DFT results

compound  space group  system  theory  average volume per atom [Å³ per atom]  observed
VCrB2  C2/m  4 + 4 superlattice  PET-OMat-S (machine-learned potential)  9  -
wurtzite InP  P6_3mc  -  OFR2  25  InP (F-43m): volume 25.41 Å³/atom (diffraction)
CuLiRu2Sc4  P4/mmm  (1,1) superlattice  PBEsol  16  -
Mn2Pd4SiGe  C2/m  2 + 2 superlattice  MACE-MPA-0 (machine-learned potential)  15  -
WV2Re2Al  Pm  2 + 2 superlattice  MACE-MPA-0 (machine-learned potential)  15  -
Zr2Co2Pd  Immm  -  r2SCAN  16  -
NbRu  P4/mmm  -  WC  16  volume 15.88 Å³/atom (diffraction)
Mg2C  Fm-3m  -  PBEsol+D3  13  -